Calculated properties

According to HSE06+D3, BiSBr (space group P21/m) has a calculated smallest valence-to-conduction band gap at the same k-point of 2.688 eV. Experiment gives BiSBr (Pnma) a smallest direct gap of 2.25 eV (nanostructure, optical absorption).
At the DFT (r2SCAN) level, SnGeTe₂ (space group No. 123) (remark: doubtful: the cell and its end members may not have kept one structure) shows an excess enthalpy over a mechanical mixture of Fm-3m SnTe and Fm-3m GeTe of 27.01 meV per atom.
At the PET-OMAD-S (machine-learned potential) level, Mo₆AlSn (space group No. 200) shows an average volume per atom of 15.6 Å3/atom.
At the DFT (PBEsol) level, β-PtO2 (space group Pnnm) shows a bulk modulus of 230 GPa. In experiments on PtO2 (Pa-3), the bulk modulus is 314 GPa.
At the DFT (r2SCAN) level, Cs₂GeP₂ (space group No. 72) shows an E_f of -0.52 eV per atom.
At the hybrid DFT (HSE06) level, Ru2Ni3Ag (space group P4/mmm) shows a lowest zone-centre optic mode frequency (negative when imaginary) of 85.23 cm⁻¹.
At the DFT-LDA level, AuAl (space group P6/mmm) shows a mean density of states in a window of roughly ±0.2 eV centred on E_F of 0.368 states/eV per atom.
According to DFT (PBEsol), ZrRuCoGa (space group F-43m) (remark: doubtful) has a bulk resistivity at room temperature of 17.1 uOhm cm.
According to PET-OMAD-S (machine-learned potential), SiGe (space group P3m1) (at 4.5 GPa) (remark: without LO-TO splitting) has a maximum zone-center phonon frequency (no LO-TO splitting) of 424 cm⁻¹. Measurements on Si0.5Ge0.5 (diamond-type random alloy, Fd-3m) find a highest zone-centre phonon of 490 cm⁻¹ (film, 300 K, Raman scattering).
At the hybrid DFT (HSE06) level, PbSi₅ (space group No. 12) shows a calculated smallest valence-to-conduction band gap at the same k-point of 0.526 eV, a m_h* (harmonic average over directions) of 0.165 m_e, a G_H of 53.74 GPa, a Young's modulus (Voigt–Reuss–Hill average) of 131.6 GPa, a VRH Poisson's ratio of 0.224 and a v_L (polycrystal) of 5.980 km s⁻¹.
According to vdW-DF-cx, GeF₄ (space group No. 217) (at 2 GPa) has a lowest zone-centre optic mode frequency (negative when imaginary) of 150.9 cm⁻¹.
At the HISS level, Ti₂AuB₂ (space group No. 65) shows a mean density of states in a window of roughly ±0.2 eV centred on E_F of 0.241 states/eV per atom.
At the PET-OMAD-S (machine-learned potential) level, K₂YTlI₆ (space group No. 146) (remark: without LO-TO splitting) shows a maximum zone-center phonon frequency (no LO-TO splitting) of 148 cm⁻¹.
At the AM05 level, ZrAu₂Al (space group No. 71) shows a mean density of states in a window of roughly ±0.4 eV centred on E_F of 0.355 states/eV per atom.
At the MACE-MPA-0 (machine-learned potential) level, SrCa3Sn2O8 (space group Pm) shows a bulk modulus of 113 GPa.
According to DFT (PBEsol), SnGeSi4 (space group I-4m2) (+2.4% shear strain between [110] and [001]) (remark: doubtful: the gap is so narrow that the bands may be crossed or inverted) has a calculated energy gap of 0.14 eV.